First-principles data

- cooperite (platinous sulfide), -2% (001) biaxial strain: optB88-vdW (remark: doubtful: the gap is so narrow that the bands may be crossed or inverted) calculated band gap 0.09 eV; vs measured: unstrained PtS (P42/mmc): optical gap = 1.4 eV (at an unstated temperature, by diffuse reflectance)
- CdSiN2 (space group R3m): PET-OMat-S (machine-learned potential) average volume per atom 12.5 Å³ per atom
- delta-hafnium(III) nitride, -2.4% (001) biaxial strain: r2SCAN average DOS within approximately ±0.2 eV of the Fermi level 0.285 states/eV per atom, average v$_F$ 11.30 10⁵ m/s, strain energy per atom 31.12 meV per atom, avg. in-plane stress (+ = tension) -19.13 GPa
- orthorhombic Ag-Zr compound AgZr$_2$ (space group Cmmm, no. 65): PET-MAD-S 1.6 (machine-learned potential) energy per atom referenced to the I4/mmm atomic arrangement 149.7 meV per atom